HSE06 predicts that Cs2InSb (P21/m, no. 11) (+1% uniaxial strain along [010]) has a mean atomic volume of 50 Å³ per atom.
r²SCAN predicts that TiCrP8 (C2, no. 5) (remark: doubtful) has a magnetization M of 0.0 Bohr magnetons per atom.
SCAN+rVV10 predicts that CaAuAs (P-6m2, no. 187) has a calculated Eg of 0.0 eV.
v2-sregTM predicts that MgLa3N (Pmmm) (-2% biaxial strain in the (010) plane) has a calculated Eg of 0.0 eV.
GLLB-SC predicts that PS3F (Pc) has an electron effective mass m* of 1.93 m0.
PET-OMat-S (machine-learned potential) predicts that Zn2Cd3S3Se2 (R3m, no. 160) has a Voigt–Reuss–Hill shear modulus of 19.86 GPa, a modulus of elasticity (Hill average) of 52.88 GPa, a single-crystal elastic constant C11 of 78.63 GPa, a single-crystal elastic constant C12 of 36.15 GPa, a single-crystal elastic constant C13 of 35.32 GPa and a single-crystal elastic constant C33 of 102.3 GPa.
PBEsol predicts that MgIn2HfO6 (R-3, no. 148) (-1% uniaxial strain along [1-100]) has a mean atomic volume of 12 Å³ per atom.
PBEsol predicts that Zr2Sn (P4/nmm, no. 129) has a mean atomic volume of 22 Å³ per atom.
PBEsol predicts that Ba2CdAs2 (Ibam, no. 72) has a mean atomic volume of 32 Å³ per atom. Experiment gives Ba2CdAs2 (Cmc21) a volume of 32.18 Å³/atom (150 K, diffraction).
TPSS gives Pb2Se3 (R-3c, no. 167) a calculated Eg of 0.0 eV.
r²SCAN gives Sc3Zn4Si4 (Immm, no. 71) (-3.6% uniaxial strain along [010]) a D(E) averaged from about 0.4 eV below to about 0.4 eV above EF of 0.405 states/eV per atom, a strain energy of 9.005 meV/atom and a stress along the uniaxial loading direction (positive for tension) of -4.817 GPa.
MACE-MPA-0 (machine-learned potential) gives Cd4CuO5 (I4/m, no. 87) (remark: without LO-TO splitting) a highest optical phonon frequency at Γ of 403 cm-1.
PET-OMat-S (machine-learned potential) gives YCuZnGe2 (I4mm, no. 107) (remark: without LO-TO splitting) a highest optical phonon frequency at Γ of 251 cm-1.
WC gives SiGeO4 (P21, no. 4) a calculated Eg of 3.9 eV.
r²SCAN+SOC gives InPd6Te (P4/mmm, no. 123) (+1% uniaxial strain along [110]) a calculated Eg of 0.0 eV.
HSE12s predicts that Ba3SrMg4 (P4/mmm, no. 123) (+1.5% uniaxial strain along [001]) has a D(E) averaged from about 0.2 eV below to about 0.2 eV above EF of 0.748 states/eV per atom.